Computed values

| crystal | symmetry | case | experiment | method | remark | result |
|---|---|---|---|---|---|---|
| tetragonal Ir5CrAs | P4/mmm | cell parameters taken from CrPt5As | - | WC | - | magnetic moment 0.08 μB per atom |
| B-Ta2O5 | - | uniaxial strain ∥ [100]: +2.25% | unstrained Ta2O5 (Amm2): band gap = 4.0 eV (powder, diffuse reflectance) | CAM-B3LYP | - | calculated smallest direct gap 7.855 eV |
| rhombohedral WHfCSi | R3m | - | - | MACE-MPA-0 (machine-learned potential) | without LO-TO splitting | highest zone-center phonon 486 cm⁻¹ |
| rhombohedral Pd3Rh2 | R-3m | external pressure of 4 GPa | - | BEEF-vdW | - | density of states within about 0.2 eV of the Fermi level 1.862 states/eV per atom |
| monoclinic Nb17O47 | P2/m | - | - | MS-B86bl | - | calculated band gap 0.00 eV |
| tetragonal SiH8 | I-4m2 | external pressure of 0.5 GPa | - | PET-OMAD-S+D3(BJ) (machine-learned potential) | - | volume 8.8 Å³ per atom |
| CuBC4N4 | P-43m | - | - | GGA-PBEsol | - | shear modulus (Hill average) 7.30 GPa; Young's modulus (Hill average) 21.17 GPa; elastic constant C11 77.70 GPa; elastic constant C12 68.81 GPa; elastic constant C44 10.17 GPa |
| trigonal Ta2GeSeTe | P3m1 | - | - | r²SCAN+rVV10 | - | formation energy -0.39 eV per atom |